First-principles data

[TPSS] lead cyanamide (Pnma), nanosheet, 1-layer: IP = 4.39 eV
[rVV10] SbAt₃ (R3̄), nanosheet, N = 2 layers: IP = 5.78 eV
[HSE] Ge2SSe (P21/c), sheet, 2 layers: IP = 5.13 eV; vs measured: Ge2SSe (alloy, Pnma): ionisation energy 5.6 eV (XPS)
[HSE] YSiTe₃, neutral silicon-on-tellurium antisite defect in a sheet, calculated in a cell of 40 atoms: IP = 6.04 eV
[LDA] δ-lithium aluminate, (110) facet, film 9.6 angstroms in thickness: IP = 5.98 eV
[r²SCAN] CoTiRhSe4 (Cm), (010) surface, 5.2 Å film: IP = 5.31 eV
[r²SCAN] Nb₂Mo₃Se₁₀ (Cm), nanosheet, 1-layer: IP = 5.66 eV
[HSE] Na2InGaSe4 (I-4), (100) surface, 6.7 Å film: IP = 5.90 eV